Computed values

Formula & Space group & Functional & Average volume per atom [Å^3/atom] & observed \\
\hline
Mg2V2O7 & C2/m & r2SCAN+U & 12.0 & Mg2V2O7 (P-1): volume 12.13 Å³/atom (diffraction) \\
Sr3Nb4O12 & Pmma & r²SCAN & 13.4 & - \\
Co4 Si4 Zr3 & Immm & r²SCAN & 14.1 & - \\
Ca4 Ga6 O13 & I-43m & HSE & 15.8 & - \\
Ga2 Lu3 O18 Sc1 Sr9 & P-3 & r²SCAN & 14.2 & - \\
Sc2 Se1 Te2 & Fddd & r²SCAN & 28.2 & - \\
Bi4 Pb1 S7 & P-3m1 & r2SCAN+rVV10 & 26.1 & - \\
Ti3VO6 & R3 & SCAN & 10.3 & - \\
K2 Pd6 Si1 & Fm-3m & r²SCAN & 18.3 & - \\
Hf1 Si2 Tc1 & Pbam & r²SCAN & 15.3 & - \\
Pd3Se & Cmcm & r²SCAN & 16.6 & - \\
Hf4Ge7MoF32 & Pm & r2SCAN+rVV10 & 15.5 & - \\
SrSn2O5 & Cmcm & HSE & 14.0 & - \\
LiCo3O6 & C2/m & r²SCAN & 9.7 & - \\
Ga1 Ge3 Ru4 & Im-3m & r²SCAN & 13.5 & - \\
Nb5Si3 (pentaniobium trisilicide) & I4/mcm & r²SCAN & 16.1 & volume 16.03 Å³/atom (diffraction) \\
Ga9 Li7 S16 & P1 & r2SCAN+rVV10 & 20.2 & - \\
kesterite CCdTS & - & r2SCAN+rVV10 & 20.9 & - \\
Au1 In2 Li1 & Fm-3m & r2SCAN+rVV10 & 19.1 & - \\
LaAlN2 & I-42d & r2SCAN+D4 & 14.0 & - \\
Ag2 Cd1 P4 Si2 & I-4 & r2SCAN+rVV10 & 20.3 & - \\
Al3 Ir8 Li3 Sn5 Ta8 & Pmm2 & GGA-PBEsol & 17.2 & - \\
LaRhSe3 & Pnma & r²SCAN & 22.3 & - \\
Cs1 Ge3 Ir3 Th1 & P4/nmm & r2SCAN+rVV10 & 24.3 & - \\
Al1 B1 O5 Zn2 & Pbam & r²SCAN & 9.2 & - \\
BaNb8O14 & Pbam & HSE & 12.3 & - \\
As2 Ho1 Ni4 & P42/mnm & r²SCAN & 13.7 & - \\
N8 Ti7 & P-3m1 & r²SCAN & 9.6 & - \\
C3 Hf3 Na1 Se2 Ta1 & R3m & r²SCAN & 15.2 & - \\
Bi4 O11 Ta2 & P-1 & HSE & 14.7 & - \\
Al3 Ir1 Os1 & I4mm & r²SCAN & 13.7 & - \\
GeTe & R-3m & r2SCAN+rVV10 & 28.5 & GeTe (Fm-3m): volume 26.81 Å³/atom (diffraction) \\